First-principles data

compound, space group, case, method, remark, result, lab value
CaSr5, Pmmn, "zirconium at the calcium position, substituted fraction x = 1/4", r2SCAN0, doubtful, theoretical widest band gap in the vicinity of the Fermi level 0.617 eV; theoretical ε(lowest unoccupied) − ε(highest occupied) 0.617 eV; total magnetic moment per cell 4 Bohr magnetons, -
ordered Cd0.4Zn0.6Se0.4Te0.6, Cm, -, r2SCAN+D3(BJ), -, theoretical direct band gap 1.305 eV, -
Bi2TeO5, Aem2, -, evGW0@PBEsol, -, theoretical widest band gap in the vicinity of the Fermi level 3.310 eV; theoretical ε(lowest unoccupied) − ε(highest occupied) 3.310 eV, band gap = 3.21 eV
SrLaAuGe, F-43m, "(110) surface, 10.6 Å film", r2SCAN+SOC, -, VBM depth below vacuum 2.84 eV, -
Ba2Ag3Se2S2, I4/mmm, "(100) surface, 4.8 Å film", HSE06, -, theoretical energy band gap 0.00 eV, -
Ga7P5As2, Imm2, "lead at the gallium position (site 4 of 4), substituted fraction x = 1/14", r2SCAN+SOC, -, theoretical widest band gap in the vicinity of the Fermi level 0.679 eV; theoretical ε(lowest unoccupied) − ε(highest occupied) 0.000 eV, -
Y8GaSe4S3, R-3m, -, HSE06, -, bulk elastic modulus 81 GPa, -
Co4P4TeSe3, Pc, -, HSEsol, -, harmonic average of the effective mass of holes over crystal directions 0.389 m₀; mixing enthalpy with respect to Pbca CoPSe and Pbca CoPTe 22.25 meV per atom, -